DFT results

GFN1-xTB (tight binding) predicts that zinc-blende gallium nitride has a calculated Vickers hardness (empirical relation) of 8.219 GPa, a polycrystalline longitudinal sound velocity of 5.616 km s⁻¹, a S-wave velocity of the polycrystalline material of 3.179 km s⁻¹ and a θ_D from the mean sound velocity of 448.7 K. In experiments on it, the Knoop hardness is 1830 kgf/mm², or 17.95 GPa (zincblende). In experiments on GaN (P63mc), the transverse speed of sound is 4.444 km/s (single crystal, average of measured single-crystal elastic constants) and the Debye temperature is 600 K (298 K). In experiments on GaN (wurtzite, P63mc), the longitudinal speed of sound is 8 km/s.
SevenNet-0 (machine-learned potential) gives cubic ordered AlAs0.25P0.75 (No. 215) a calculated Vickers hardness (empirical relation) of 5.101 GPa, a polycrystalline longitudinal sound velocity of 7.016 km s⁻¹, a S-wave velocity of the polycrystalline material of 3.559 km s⁻¹ and a θ_D from the mean sound velocity of 427.4 K.
LDA gives germanium-I a calculated Vickers hardness (empirical relation) of 7.147 GPa, a polycrystalline longitudinal sound velocity of 4.962 km s⁻¹, a S-wave velocity of the polycrystalline material of 2.990 km s⁻¹ and a θ_D from the mean sound velocity of 347.2 K. In experiments on it, the microindentation hardness is 800 kgf/mm², or 7.85 GPa (single crystal), the longitudinal speed of sound is 5.18 km/s (293 K), the transverse speed of sound is 3.1 km/s (293 K) and the Debye temperature is 362 K (value at 0 K).
vdW-DF-cx gives zinc-blende GaSb (F-43m) a calculated Vickers hardness (empirical relation) of 4.398 GPa, a polycrystalline longitudinal sound velocity of 4.020 km s⁻¹, a S-wave velocity of the polycrystalline material of 2.298 km s⁻¹ and a θ_D from the mean sound velocity of 247.9 K. In experiments on GaSb (F-43m), the hardness is 450 kgf/mm² (zincblende), the longitudinal speed of sound is 4.3 km/s, the transverse speed of sound is 2.52 km/s and the Debye temperature is 265 K.
PET-MAD-S 1.6 (machine-learned potential) gives zinc-blende GaAs (F-43m) a calculated Vickers hardness (empirical relation) of 6.109 GPa, a polycrystalline longitudinal sound velocity of 4.706 km s⁻¹, a S-wave velocity of the polycrystalline material of 2.773 km s⁻¹ and a θ_D from the mean sound velocity of 322.5 K. When GaAs (F-43m) is measured, the Knoop hardness is 731 kgf/mm² (298 K), the longitudinal speed of sound is 5.12 km/s, the transverse speed of sound is 3.35 km/s (300 K) and the Debye temperature is 345 K (calorimetric, low-temperature T^3 limit of the heat capacity).
EDIP (force field) predicts that BC8 silicon has a calculated Vickers hardness (empirical relation) of 2.115 GPa, a polycrystalline longitudinal sound velocity of 7.502 km s⁻¹, a S-wave velocity of the polycrystalline material of 2.370 km s⁻¹ and a θ_D from the mean sound velocity of 302.7 K. In the lab, it shows a Debye temperature of 517 K (polycrystal, calorimetric, low-temperature heat capacity). In the lab, Si (Fd-3m) shows a longitudinal speed of sound of 9101 m/s and a transverse speed of sound of 5420 m/s (average value). In the lab, Si (diamond, Fd-3m) shows a Knoop hardness of 1150 kgf/mm² (300 K).
LDA gives cubic ordered InSb0.75P0.25 (No. 215) a calculated Vickers hardness (empirical relation) of 3.640 GPa, a polycrystalline longitudinal sound velocity of 3.835 km s⁻¹, a S-wave velocity of the polycrystalline material of 2.063 km s⁻¹ and a θ_D from the mean sound velocity of 217.5 K.
GFN1-xTB (tight binding) gives 3C-gallium phosphide a calculated Vickers hardness (empirical relation) of 5.935 GPa, a polycrystalline longitudinal sound velocity of 5.714 km s⁻¹, a S-wave velocity of the polycrystalline material of 3.255 km s⁻¹ and a θ_D from the mean sound velocity of 381.3 K. Experiment gives it a Knoop hardness of 9.45 GPa (25 g load, varies by ±1550 MPa with indenter orientation), a longitudinal speed of sound of 6.32 km/s (298 K), a transverse speed of sound of 3.75 km/s and a Debye temperature of 456 K (zincblende).
r2SCAN gives α-tin a calculated Vickers hardness (empirical relation) of 3.822 GPa, a polycrystalline longitudinal sound velocity of 3.724 km s⁻¹, a S-wave velocity of the polycrystalline material of 2.131 km s⁻¹ and a θ_D from the mean sound velocity of 214.8 K. In experiments on Sn (Fd-3m), the Debye temperature is 210 K (gray, calorimetric, low-temperature limit). In experiments on Sn (I41/amd), the Vickers hardness is 7 kgf/mm² (microhardness), the longitudinal speed of sound is 3390 m/s (polycrystal) and the transverse speed of sound is 1.67 km/s (298 K).
PBE gives Al4PN3 (P-43m) (remark: doubtful) a calculated Vickers hardness (empirical relation) of 11.28 GPa, a polycrystalline longitudinal sound velocity of 9.220 km s⁻¹, a S-wave velocity of the polycrystalline material of 5.053 km s⁻¹ and a θ_D from the mean sound velocity of 716.3 K.
PBE gives zinc-blende indium antimonide a calculated Vickers hardness (empirical relation) of 2.902 GPa, a polycrystalline longitudinal sound velocity of 3.404 km s⁻¹, a S-wave velocity of the polycrystalline material of 1.890 km s⁻¹ and a θ_D from the mean sound velocity of 188.9 K. Experimentally, it has a microindentation hardness of 2.13 GPa (zincblende, polycrystal), a longitudinal speed of sound of 3.7 km/s, a transverse speed of sound of 1.91 km/s (293 K) and a Debye temperature of 200 K (zincblende, from elastic constants).
PET-OMAD-S (machine-learned potential) gives In4PN3 (P-43m) a calculated Vickers hardness (empirical relation) of 5.835 GPa, a polycrystalline longitudinal sound velocity of 5.043 km s⁻¹, a S-wave velocity of the polycrystalline material of 2.488 km s⁻¹ and a θ_D from the mean sound velocity of 319.1 K.
PET-OMAD-S (machine-learned potential) gives c-boron phosphide a calculated Vickers hardness (empirical relation) of 20.18 GPa, a polycrystalline longitudinal sound velocity of 10.60 km s⁻¹, a S-wave velocity of the polycrystalline material of 6.666 km s⁻¹ and a θ_D from the mean sound velocity of 967.0 K. Experiment gives BP (F-43m) a Knoop hardness of 3600 kgf/mm², or 35.3 GPa and a Debye temperature of 985 K.
PBE gives cubic indium nitride a calculated Vickers hardness (empirical relation) of 7.729 GPa, a polycrystalline longitudinal sound velocity of 5.342 km s⁻¹, a S-wave velocity of the polycrystalline material of 2.779 km s⁻¹ and a θ_D from the mean sound velocity of 366.4 K. When InN (wurtzite, P63mc) is measured, the Knoop hardness is 1140 kgf/mm² and the Debye temperature is 660 K (calorimetric, calorimetry).
PBEsol gives cubic Sn5C3 (No. 215) a calculated Vickers hardness (empirical relation) of 5.279 GPa, a polycrystalline longitudinal sound velocity of 4.570 km s⁻¹, a S-wave velocity of the polycrystalline material of 2.315 km s⁻¹ and a θ_D from the mean sound velocity of 284.5 K.
PET-OMAD-S (machine-learned potential) gives cubic tin nitride (Sn3N4) (No. 220) a calculated Vickers hardness (empirical relation) of 6.347 GPa. In experiments on Sn3N4 (Fd-3m), the nanoindentation hardness is 13 GPa (polycrystal, load 0.003 N, nanoindentation).
PBEsol predicts that cubic ordered In0.75Ga0.25Sb (No. 215) (remark: doubtful) has a calculated Vickers hardness (empirical relation) of 2.878 GPa, a polycrystalline longitudinal sound velocity of 3.525 km s⁻¹, a S-wave velocity of the polycrystalline material of 1.833 km s⁻¹ and a θ_D from the mean sound velocity of 190.4 K.
PET-OMat-S (machine-learned potential) predicts that cubic ordered Sn0.875Ge0.125 (No. 215) has a calculated Vickers hardness (empirical relation) of 3.133 GPa, a polycrystalline longitudinal sound velocity of 3.440 km s⁻¹, a S-wave velocity of the polycrystalline material of 1.971 km s⁻¹ and a θ_D from the mean sound velocity of 199.1 K.
PBE predicts that Ga4P3N (P-43m) has a calculated Vickers hardness (empirical relation) of 8.522 GPa, a polycrystalline longitudinal sound velocity of 6.132 km s⁻¹, a S-wave velocity of the polycrystalline material of 3.591 km s⁻¹ and a θ_D from the mean sound velocity of 449.8 K.
PBEsol predicts that cubic ordered InSb0.25As0.75 (No. 215) has a calculated Vickers hardness (empirical relation) of 3.637 GPa, a polycrystalline longitudinal sound velocity of 3.866 km s⁻¹, a S-wave velocity of the polycrystalline material of 2.071 km s⁻¹ and a θ_D from the mean sound velocity of 222.2 K.
PET-OMat-S (machine-learned potential) gives zinc-blende aluminum antimonide a calculated Vickers hardness (empirical relation) of 4.260 GPa, a polycrystalline longitudinal sound velocity of 4.611 km s⁻¹, a S-wave velocity of the polycrystalline material of 2.628 km s⁻¹ and a θ_D from the mean sound velocity of 279.1 K. In the lab, it shows a Knoop hardness of 4 GPa, a longitudinal speed of sound of 4.85 km/s (298 K), a transverse speed of sound of 2.84 km/s and a Debye temperature of 292 K (zincblende, 300 K).
r2SCAN gives cubic Ge5C3 (No. 215) a calculated Vickers hardness (empirical relation) of 16.23 GPa, a polycrystalline longitudinal sound velocity of 6.978 km s⁻¹, a S-wave velocity of the polycrystalline material of 4.322 km s⁻¹ and a θ_D from the mean sound velocity of 583.2 K.
MACE-MPA-0 (machine-learned potential) gives cubic GaB3P4 (No. 215) a calculated Vickers hardness (empirical relation) of 9.457 GPa, a polycrystalline longitudinal sound velocity of 7.668 km s⁻¹, a S-wave velocity of the polycrystalline material of 4.239 km s⁻¹ and a θ_D from the mean sound velocity of 591.1 K.
r2SCAN gives cubic indium arsenide (InAs) (No. 205) a calculated Vickers hardness (empirical relation) of 4.689 GPa, a polycrystalline longitudinal sound velocity of 4.021 km s⁻¹, a S-wave velocity of the polycrystalline material of 2.268 km s⁻¹ and a θ_D from the mean sound velocity of 253.2 K. In the lab, InAs (F-43m) shows a Knoop hardness of 3.8 GPa, a longitudinal speed of sound of 4.28 km/s and a transverse speed of sound of 2.35 km/s. In the lab, InAs (zinc blende, F-43m) shows a Debye temperature of 247 K.
r2SCAN gives zinc-blende germanium carbide a calculated Vickers hardness (empirical relation) of 24.08 GPa, a S-wave velocity of the polycrystalline material of 5.205 km s⁻¹ and a θ_D from the mean sound velocity of 746.0 K.
MACE-MPA-0 (machine-learned potential) gives AlAs (Pa-3) a calculated Vickers hardness (empirical relation) of 5.218 GPa, a polycrystalline longitudinal sound velocity of 5.289 km s⁻¹, a S-wave velocity of the polycrystalline material of 2.985 km s⁻¹ and a θ_D from the mean sound velocity of 353.8 K. Experiment gives AlAs (F-43m) a longitudinal speed of sound of 5.7 km/s (approximate, derived from GaAs/AlAs superlattice line frequencies with elastic model, along growth axis, Raman folded acoustic phonons). Experiment gives AlAs (cubic, F-43m) a Debye temperature of 417 K (300 K). Experiment gives AlAs (zincblende, F-43m) a hardness of 505 kgf/mm², or 4.95 GPa.
PBE gives Ga4SbAs3 (P-43m) (remark: doubtful) a calculated Vickers hardness (empirical relation) of 4.299 GPa, a polycrystalline longitudinal sound velocity of 4.278 km s⁻¹, a S-wave velocity of the polycrystalline material of 2.369 km s⁻¹ and a θ_D from the mean sound velocity of 266.6 K.
Tersoff (force field) gives diamond (carbon) a calculated Vickers hardness (empirical relation) of 86.33 GPa, a polycrystalline longitudinal sound velocity of 18.53 km s⁻¹, a S-wave velocity of the polycrystalline material of 12.75 km s⁻¹ and a θ_D from the mean sound velocity of 2317 K. Experimentally, C (Fd-3m) has a Knoop hardness of 7000 kgf/mm², or 68.65 GPa (diamond, natural), a longitudinal speed of sound of 18.1 km/s (diamond, 298 K), a transverse speed of sound of 12300 m/s (diamond) and a Debye temperature of 2230 K (diamond).
PBE predicts that Sn7Si (P-43m) (remark: doubtful) has a calculated Vickers hardness (empirical relation) of 2.725 GPa, a polycrystalline longitudinal sound velocity of 3.520 km s⁻¹, a S-wave velocity of the polycrystalline material of 1.868 km s⁻¹ and a θ_D from the mean sound velocity of 191.0 K.
GFN1-xTB (tight binding) gives cubic ordered InAs0.25P0.75 (No. 215) a calculated Vickers hardness (empirical relation) of 3.291 GPa, a polycrystalline longitudinal sound velocity of 4.385 km s⁻¹, a S-wave velocity of the polycrystalline material of 2.123 km s⁻¹ and a θ_D from the mean sound velocity of 237.0 K.
PBE predicts that cubic ordered Sn0.625Si0.375 (No. 215) has a calculated Vickers hardness (empirical relation) of 4.474 GPa, a polycrystalline longitudinal sound velocity of 4.328 km s⁻¹, a S-wave velocity of the polycrystalline material of 2.514 km s⁻¹ and a θ_D from the mean sound velocity of 267.2 K.
PET-OMat-S (machine-learned potential) gives zinc-blende tin carbide (No. 216) a calculated Vickers hardness (empirical relation) of 13.24 GPa, a polycrystalline longitudinal sound velocity of 5.969 km s⁻¹, a S-wave velocity of the polycrystalline material of 3.640 km s⁻¹ and a θ_D from the mean sound velocity of 471.1 K.